First-principles data

Crystal, Space group, System, measured, Theory, Remark, Result
C4H10Cl2N6O4Zn, P21/c, -, -, DFT (r2SCAN), -, shortest H nearest-neighbour distance 1.012 Å; d_max from H to its first coordination shell 1.023 Å
NiV2S4, C2/m, -, -, DFT (LDA), -, density of states N(E) averaged over approximately EF ± 0.4 eV 0.676 states/eV per atom
MnIr2Ga4, R-3m, -, -, HSE12s, -, density of states N(E) averaged over approximately EF ± 0.2 eV 0.246 states/eV per atom; DOS spin polarization near EF -23.95 %; maximum spin magnetic moment on a single atom 4.305 Bohr magnetons
GeHfO3, Pm-3m, at 3 GPa, -, HSE06+BSE, -, index of refraction at 589 nm (excitons included) 2.995
Ti4MoSi3, Cmmm, at 8 GPa, -, DFT (r2SCAN), -, density of states N(E) averaged over approximately EF ± 0.2 eV 0.788 states/eV per atom
copper metavanadate (CuV2O6), P-1, -1.6% biaxial strain in the (001) plane, -, PBEsol+U, -, net spin moment 0.11 μB/atom
BaLaFeTaO6, I-4, -, -, M06-SX, "doubtful: the run may have ended in a false, metastable or unconverged electronic or spin state", maximum spin magnetic moment on a single atom 3.738 Bohr magnetons
V5W2, R-3m, -, -, MS-PBEl, -, density of states N(E) averaged over approximately EF ± 0.2 eV 1.256 states/eV per atom
rhombohedral UCdO4, -, +1.5% biaxial strain in the (0001) plane, unstrained UCdO4 (Cmmm): volume = 14.09 Å³/atom (diffraction), r²SCAN+SOC, -, volume per atom 12.7 A^3/atom
scandium polonide (ScPo), P63/mmc, -, -, DFT (PBEsol), doubtful, mean carrier speed at the Fermi energy 2.899 10⁵ m/s
NbNi8, I4/mmm, -, -, SevenNet-0 (machine-learned potential), -, VRH shear modulus G 73.53 GPa; Hill-averaged Young's modulus 197.3 GPa; elastic stiffness c11 336.6 GPa; elastic stiffness c12 103.0 GPa; elastic stiffness c13 178.3 GPa; elastic stiffness c33 280.4 GPa
NbB12, Fm-3m, -, -, DFT (r2SCAN), -, formation energy from the elements -0.03 eV/atom
HfZrSe2Te2, P-3m1, on the lattice of HfTiSe2Te2, -, r²SCAN+D3(BJ), -, computed band gap Eg 0.00 eV
SrPd5Ge2, Immm, "+3.6% biaxial strain in the (001) plane, other dimensions held", -, DFT (PBEsol), -, density of states N(E) averaged over approximately EF ± 0.2 eV 0.443 states/eV per atom; strain-induced change in total energy 35.53 meV per atom; average in-plane stress (tensile positive) 8.371 GPa
MgMnCoPt, P-42m, "+2% biaxial strain in the (100) plane, other dimensions held", -, MACE-MPA-0 (machine-learned potential), -, strain-induced change in total energy 9.620 meV per atom; average in-plane stress (tensile positive) 5.176 GPa
TiTaMoCo, Imm2, -, -, r²SCAN+rVV10, -, net spin moment 0.34 μB/atom